Li2ZnGeSe2S2 (No. 5) | r2SCAN+rVV10 | rigidity modulus 20 GPa | modulus of elasticity 52 GPa
Sr3Ga2O6 (I4/mmm) | r2SCAN meta-GGA | rigidity modulus 61 GPa | modulus of elasticity 158 GPa
ZnAlSbTe (No. 29) | r2SCAN+rVV10 | rigidity modulus 28 GPa | modulus of elasticity 71 GPa
NaPb5ScO12 (No. 11) | r2SCAN+rVV10 | rigidity modulus 33 GPa | modulus of elasticity 85 GPa
Sc3Ti2Ge3 (No. 193) | r2SCAN meta-GGA | rigidity modulus 79 GPa | modulus of elasticity 188 GPa
Sr5RuO8 (Pbam) | GGA-PBEsol | rigidity modulus 44 GPa | modulus of elasticity 114 GPa
famatinite-type Cu3SbSe4 | r2SCAN+rVV10 | rigidity modulus 23 GPa | modulus of elasticity 63 GPa [experimental value: shear modulus 19 GPa (298 K), Young's modulus 53 GPa (298 K)]
Ni8GaAl (P63/mmc) | r2SCAN meta-GGA | rigidity modulus 84 GPa | modulus of elasticity 222 GPa
LiBC (No. 194) | r2SCAN meta-GGA | rigidity modulus 140 GPa | modulus of elasticity 324 GPa
In2GaN3 (No. 8) | r2SCAN meta-GGA | rigidity modulus 71 GPa | modulus of elasticity 185 GPa
Sr3CrO5 (No. 130) | r2SCAN meta-GGA | rigidity modulus 41 GPa | modulus of elasticity 100 GPa
Hf2Sb (No. 139) | r2SCAN meta-GGA | rigidity modulus 31 GPa | modulus of elasticity 85 GPa
Ni3IrN (Pm-3m) | r2SCAN meta-GGA | rigidity modulus 107 GPa | modulus of elasticity 283 GPa
Y3Ni11 (No. 225) | r2SCAN meta-GGA | rigidity modulus 57 GPa | modulus of elasticity 146 GPa
PtInSn (No. 127) | r2SCAN meta-GGA | rigidity modulus 43 GPa | modulus of elasticity 114 GPa
LiLa3SnTe3 (No. 11) | r2SCAN meta-GGA | rigidity modulus 18 GPa | modulus of elasticity 46 GPa
Ra6AgS5 (No. 11) | r2SCAN+rVV10 | rigidity modulus 16 GPa | modulus of elasticity 42 GPa
AcO (No. 166) | r2SCAN+rVV10 | rigidity modulus 31 GPa | modulus of elasticity 83 GPa
Cr2B9P13 (No. 38) | r2SCAN meta-GGA | rigidity modulus 141 GPa | modulus of elasticity 319 GPa
wurtzite AlSb | r2SCAN+rVV10 | rigidity modulus 31 GPa | modulus of elasticity 80 GPa [experimental value: AlSb (F-43m): shear modulus 31.9 GPa; AlSb (zincblende, F-43m): Young's modulus 79.4 GPa (isotropic polycrystal average)]
NiPt3Al6 (P-3m1) | r2SCAN meta-GGA | rigidity modulus 86 GPa | modulus of elasticity 219 GPa
Ce2Y2FeCo3Si4 (No. 35) | r2SCAN meta-GGA | rigidity modulus 49 GPa | modulus of elasticity 121 GPa
LiCa2AlAs2Se (No. 10) | r2SCAN meta-GGA | rigidity modulus 40 GPa | modulus of elasticity 96 GPa
Y7ThB16 (P6/mmm) | r2SCAN meta-GGA | rigidity modulus 149 GPa | modulus of elasticity 342 GPa
CePmN2 (No. 227) | r2SCAN meta-GGA | rigidity modulus 93 GPa | modulus of elasticity 226 GPa
Pb6Y2HfSn2Te13 (P-1) | r2SCAN+rVV10 | rigidity modulus 21 GPa | modulus of elasticity 53 GPa
KSc24Te27 (No. 12) | r2SCAN+rVV10 | rigidity modulus 36 GPa | modulus of elasticity 90 GPa
CaTi4O6 (No. 63) | r2SCAN meta-GGA | rigidity modulus 96 GPa | modulus of elasticity 248 GPa
Lu3Zr3Ni2 (No. 38) | r2SCAN meta-GGA | rigidity modulus 25 GPa | modulus of elasticity 68 GPa
LaPb6Bi (No. 225) | r2SCAN meta-GGA | rigidity modulus 12 GPa | modulus of elasticity 32 GPa
Na3CuTa3NbO12 (R3) | r2SCAN meta-GGA | rigidity modulus 77 GPa | modulus of elasticity 198 GPa
Ti7WC8 (No. 194) | r2SCAN meta-GGA | rigidity modulus 205 GPa | modulus of elasticity 494 GPa